Simulation summary

We ran r2SCAN on LaY3Be2O8 (P21, no. 4) and found that its V/N is 11.4 Å^3/atom.
When NiMn2O4 (Fdd2, no. 43) is calculated with r²SCAN+U, the formation energy per atom is -1.74 eV/atom.
We ran r²SCAN+rVV10 on K2PtO2 (Immm) and found that its formation energy per atom is -1.23 eV/atom.
We ran r²SCAN+rVV10 on KNi3PbS2 (R-3m, no. 166) and found that its formation energy per atom is -0.49 eV/atom.
We ran r2SCAN on NaNb3O6 (P6322, no. 182) and found that its magnetic moment is 0.00 Bohr magnetons per atom.
We ran PBE on NaSr (Cmcm, no. 63) and found that its ρ is 1.97 g/cm^3, its formation energy with respect to competing phases is 34 meV per atom, its atomisation energy per atom is 1.32 eV/atom and its N(EF) is 0.79 per eV per atom.
When CaScRh3Si (R-3m, no. 166) is calculated with r2SCAN, the theoretical VBM–CBM gap is 0.00 eV.
We ran r2SCAN on Ta3Mo2C4 (R-3m) and found that its formation energy per atom is -0.49 eV/atom.
When Cs2MgI2Cl4 (P4/mmm, no. 123) is calculated with HSE06, the theoretical VBM–CBM gap is 2.99 eV.
We ran r2SCAN on Tl4Mg3Mn2S7 (P3m1, no. 156) and found that its ρ is 5.28 g/cm^3, its formation energy with respect to competing phases is 55 meV per atom and its atomisation energy per atom is 3.56 eV/atom.
When Na2PdH6 (P42/mnm) is calculated with r2SCAN, the formation energy per atom is -0.14 eV/atom.
We ran r2SCAN on NiBe2B2 (I4/mmm, no. 139) and found that its formation energy per atom is 0.28 eV/atom.
We ran r2SCAN on Pd5PtBi4 (Pmm2) (no spin) and found that its ρ is 12.73 g/cm^3, its atomisation energy per atom is 3.75 eV/atom and its N(EF) is 0.448 per eV per atom.
We ran r²SCAN+rVV10 on RuBr3 (R-3) and found that its V/N is 26.3 Å^3/atom. Measurements on RuBr3 (P63/mcm) find a volume of 26.69 Å³/atom (293 K, diffraction).
We ran PBE on LiSbO3 (C2/m, no. 12) and found that its magnetic moment is 0.00 Bohr magnetons per atom.
When Rb2KTaSe4 (P-1, no. 2) is calculated with r2SCAN, the ρ is 3.85 g/cm^3 and the atomisation energy per atom is 3.88 eV/atom.
When UMn2B2 (I4/mmm, no. 139) is calculated with PBE, the formation energy per atom is -0.28 eV/atom.
When LiZnFeV2O8 (Cm, no. 8) is calculated with r²SCAN+U, the ρ is 4.03 g/cm^3 and the formation energy with respect to competing phases is 20 meV per atom.
We ran r2SCAN on Nb4Co8Al3Si (P4/mmm) and found that its theoretical VBM–CBM gap is 0.00 eV.
When SrMgPd3Si (P-6m2, no. 187) is calculated with r2SCAN, the magnetic moment is 0.00 Bohr magnetons per atom.
We ran r²SCAN+rVV10 on Hg7O6Cl2 (P-1, no. 2) and found that its magnetic moment is 0.00 Bohr magnetons per atom.
When RbHgCl3 (P4/mbm, no. 127) is calculated with HSE06, the theoretical Eg^dir is 1.18 eV.
When WMoNi2Ir2 (P21/m, no. 11) is calculated with LDA, the V/N is 13.0 Å^3/atom.
When SrHfF6 (Fm-3m, no. 225) is calculated with r2SCAN, the electronic dielectric permittivity εel (r2SCAN meta-GGA) is 1.82.
When CdPoO3 (R-3, no. 148) is calculated with r²SCAN+rVV10, the V/N is 15.0 Å^3/atom.
When Mn2F5 (C2/m, no. 12) is calculated with r²SCAN+U, the ρ is 3.28 g/cm^3 and the formation energy with respect to competing phases is 8 meV per atom. Experimentally, Mn2F5 (phase not stated) has a density of 3.93 g/cm³ (powder, X-ray density from the cell, X-ray diffraction).
We ran r2SCAN on Tl2Ag2SnS4 (Ibam, no. 72) and found that its V/N is 25.4 Å^3/atom.
We ran r²SCAN+rVV10 on B5Se9Cl3 (P1, no. 1) and found that its V/N is 25.0 Å^3/atom.
When SrOs2Ga2B (P4/mmm) is calculated with r2SCAN, the magnetic moment is 0.00 Bohr magnetons per atom.
We ran the Hubbard-I limit (on PBEsol, with multiplets scaled to measurement) on EuTaO4 (P2/c, no. 13) and found that its ECT (VB → 4f) is 3.5 eV and its mean lanthanide oxidation state in the Hubbard-I limit is 3.
We ran r²SCAN+D4 on Lu(OH)Cl2 (P21/m) and found that its formation energy per atom is -2.44 eV/atom.
When VMnAs (P-62m) is calculated with LDA, the V/N is 12.3 Å^3/atom. Measurements on VMnAs (P4/nmm) find a volume of 14.97 Å³/atom (diffraction).